DFT results

| crystal | space group | case | method | remark | result | observed |
|---|---|---|---|---|---|---|
| PtSeTe | No. 156 | aluminum atom occupying a platinum lattice site, site fraction 1/9 | rev-vdW-DF2 | doubtful: it includes the strain energy of another functional's geometry | energy of substitution -0.51 eV | - |
| fergusonite LaNbO4 | C2/c | (010) surface, 5.7 Å film | DFT-PBEsol | - | surface energy 0.98 J m⁻² | - |
| HfTiSi4 | F222 | neutral Hf vacancy, 36-atom cell | DFT-PBE | - | mean radial shift ⟨Δr⟩ of the defect's first neighbours (negative if inward) -0.093 Å; maximum host-atom displacement Δr_max 0.220 Å | - |
| MgZn₅O₆ | No. 157 | - | optB88-vdW | - | formation energy per atom -2.04 eV per atom | - |
| MgCdSSe | No. 156 | - | DFT-PBEsol | - | length of lattice vector a 4.174 Å; lattice parameter c 6.739 Å | - |
| BiInSe₃ | No. 12 | - | PET-OMat-S+D3(BJ) (machine-learned potential) | - | lowest zone-center optical phonon frequency (negative if imaginary) 41.14 cm-1 | - |
| CuAlI₄ | No. 12 | - | optB86b-vdW | - | hole effective mass m_h* harmonically averaged over directions 0.925 mₑ | - |
| LiPd₂BiO₄ | No. 129 | - | DFT-PBE | - | length of lattice vector a 6.986 Å; lattice parameter c 4.420 Å; ρ 7.586 g cm⁻³; mean nearest-neighbour (NN) spacing 2.018 Å; average distance d_avg from Bi to the 4 nearest atoms 2.265 Å | a = 6.911, c = 4.356 Å (diffraction) |
| GeO₂ | No. 194 | - | DFT-PBE | - | V/N 21.4 Å³/atom | GeO2 (P42/mnm): volume 9.20 Å³/atom (diffraction) |
| ordered Ge₀.₅Si₀.₅O₂ | No. 12 | - | DFT-r2SCAN | - | formation energy per atom -2.24 eV per atom | - |
| HfSSe | No. 11 | sheet, 2 monolayers | HSEsol | - | IP 6.33 eV | - |
| fcc Au | - | (001)-oriented surface, 8.3 Å thick film | revPBE+D3(BJ) | - | vacuum work function 5.04 eV | work function 5.47 eV (fcc, single crystal, (001) face) |
| TiVSi4 | F222 | (110) surface, 8.1 Å film | DFT-r2SCAN | doubtful: it includes the strain energy of another functional's geometry | surface energy 2.42 J m⁻² | - |
| 2H-AlN | - | (11-20)-oriented surface, 9.4 Å thick film | DFT-PBEsol | - | IP 5.90 eV | AlN (P63mc): ionisation energy 9.5 eV (air-exposed epitaxial film, unchanged after sputter and anneal, synchrotron ARUPS) |
| Bi2Te3 | R-3m | sheet, 1 layer | r2SCAN+rVV10 | - | IP 5.63 eV | Bi2Te3 (R-3m): ionisation energy 5.3 eV (photoemission threshold) |
| Ti₂CoNiSi₂ | No. 31 | (100)-oriented surface, 3.7 Å thick film | DFT-PBE | - | mean nearest-neighbour (NN) spacing 2.328 Å; vertical distance between the film's topmost and bottommost nuclei 2.357 Å; shortest interatomic distance 2.248 Å | - |
| Ge₂Si | No. 156 | neutral vacant silicon site (site 1 of 2), 24-atom host supercell, Ge-rich regime | SevenNet-l3i5 (machine-learned potential) | - | formation energy 1.82 eV | - |
| ZnCo2S4 | I41/amd | Mn substituting for Co, 1 in 8 | DFT-PBE | - | net spin magnetisation per cell 2 Bohr magnetons; maximum local spin moment 2.054 Bohr magnetons | - |
| ordered Mg₀.₅Zn₀.₅Te | No. 160 | silver atom occupying a zinc lattice site (site 1 of 2), site fraction 1/8 | r2SCAN+D3(BJ)-ATM | doubtful: the moment doesn't fit the electron count, so bands are partly filled on this k-mesh | net spin magnetisation per cell 0.542 Bohr magnetons; maximum local spin moment 0.061 Bohr magnetons | - |
| SnPbGeSi₃N₈ | No. 6 | - | DFT-PBE | - | ρ 5.467 g cm⁻³; mean nearest-neighbour (NN) spacing 1.812 Å; length of lattice vector a 7.984 Å; b 3.129 Å; lattice parameter c 8.118 Å; conventional-cell β 117.0 degrees | - |
| GaAl₅N₆ | No. 157 | - | DFT-r2SCAN | - | length of lattice vector a 5.399 Å; lattice parameter c 5.019 Å | - |
| NaNbWO6 | R3 | Mo substituting for W, 1 in 4 | DFT-PBE | doubtful | energy of substitution 0.86 eV | - |
| ordered Cd₀.₅Zn₀.₅Se | No. 156 | (11-20)-oriented surface, 4.1 Å thick film | DFT (LDA) | - | CBM depth below vacuum 3.59 eV | - |
| PdSi | Pmmn | (001) surface, 15.0 Å film | DFT-PBEsol | - | average DOS within approximately ±0.2 eV of the Fermi level 0.176 states/eV per atom | - |
| Sr₂HfTiO₆ | No. 123 | - | MACE-MPA-0 (machine-learned potential) | - | formation energy per atom -3.40 eV per atom | - |
| Al₁₃Os₄ | No. 12 | - | DFT-PBE | - | length of lattice vector a 17.72 Å; b 4.241 Å; lattice parameter c 7.814 Å; conventional-cell β 115.8 degrees | - |
| ordered Hf₀.₅Ti₀.₅O₂ | No. 47 | - | vdW-DF-cx | doubtful: it includes the strain energy of another functional's geometry | formation energy per atom -3.41 eV per atom | Hf0.5Ti0.5O2 (orthorhombic alpha-PbO2 type, disordered, Pbcn): formation enthalpy -3.513 eV/atom (powder, 298 K, oxide-melt solution calorimetry with tabulated oxide enthalpies) |
| ordered Ga₀.₂₅Al₀.₇₅N | No. 156 | (11-20)-oriented surface, 6.3 Å thick film | PBE+D4 | doubtful: it includes the strain energy of another functional's geometry | surface energy 2.54 J m⁻² | - |
| ZrV₂O₆H₂ | - | neutral vacant vanadium site in a sheet, 33 atoms per supercell | DFT-HSE06 | - | calculated ε(lowest unoccupied) − ε(highest occupied) 2.414 eV; net spin magnetisation per cell 1 Bohr magnetons; maximum local spin moment 0.528 Bohr magnetons | - |
| PbAl₂HfO₆ | No. 164 | (11-20)-oriented surface, 3.5 Å thick film | DFT-PBE | - | CBM depth below vacuum 2.59 eV | - |
| NbMoAlC | No. 187 | cadmium atom occupying an aluminum lattice site (next to 6 Al and 6 Nb), with 25% cadmium | DFT-PBE | - | length of lattice vector a 3.099 Å; lattice parameter c 13.81 Å; avg. dopant–NN distance (12 neighbors) 3.095 Å; relative change in mean atomic volume 2.620 % | - |
| ordered Ge₀.₈Si₀.₂ | No. 12 | (001)-oriented surface, 11.0 Å film with H-terminated surfaces | PET-OMAD-S (machine-learned potential) | - | surface energy referenced to the bulk and molecular H₂ 0.463 J m⁻² | - |